Calculated properties

crystal & symmetry & theory & volume per atom [A^3/atom] & experiment \\
\hline
molybdenite (MoS2) & P6_3/mmc, hexagonal & r2SCAN+rVV10 & 18.1 & volume = 17.86 Å³/atom (diffraction) \\
LiNi4Be3 & Im-3m, cubic & r2SCAN & 8.9 & - \\
Mg6ZnC3 & Ia-3, cubic & r2SCAN & 16.2 & - \\
Cu3ZnS3Cl & R3m & r2SCAN & 18.5 & - \\
InBi & P4/nmm, tetragonal & r2SCAN+rVV10 & 30.5 & volume = 29.88 Å³/atom (diffraction) \\
Ba3LaInP4 & P-43n, cubic & HSE06 & 31.2 & - \\
Li2Nb3O6 & P6_3/mcm, hexagonal & PBEsol & 10.5 & - \\
LiIn2S4 & Fd-3m, cubic & r2SCAN+rVV10 & 21.6 & - \\